Compound; Symmetry; System; Functional; Calculated bandgap energy [eV]; lab value
Ba2MnZn2Sb2O2; I4/mmm; -; HSE06; 0.00; -
Cd5Cu; P4/mmm; on the lattice of Au5Cu; MS-PBEl; 0.00; -
PtAgCuAl; P42/mmc; -; HSE06; 0.00; -
In3Al2P5; I-4m2; -2% biaxial strain in the (001) plane; r2SCAN; 1.68; In3Al2P5 (alloy, P63mc): band gap = 2.23 eV (nanostructure, 300 K, photoluminescence)
Sc2S2Se; Immm; [001] axis strained uniaxially by +2%; M06; 2.93; -
WMo2; P4/mmm; -; HSE06; 0.00; -
SnGe2; Pnnm; -; PBEsol; 0.00; -
BaAgAl2Si; Imm2; -; HSEsol+SOC; 0.00; -
Zn7Rh; Fm-3m; -; HSE06; 0.00; -
GaBP2; R3m; +2% isotropic strain within the (0001) plane; r²SCAN50; 3.54; -
Al2S3; C2/m; using the Ga2S3 cell parameters; r²SCAN50; 5.82; unstrained Al2S3 (wurtzite): band gap = 4.1 eV (298 K)
ordered In0.25Ga0.75Sb0.75As0.25; Pmm2; [100] axis strained uniaxially by +1.5%; PBEsol; 0.00; -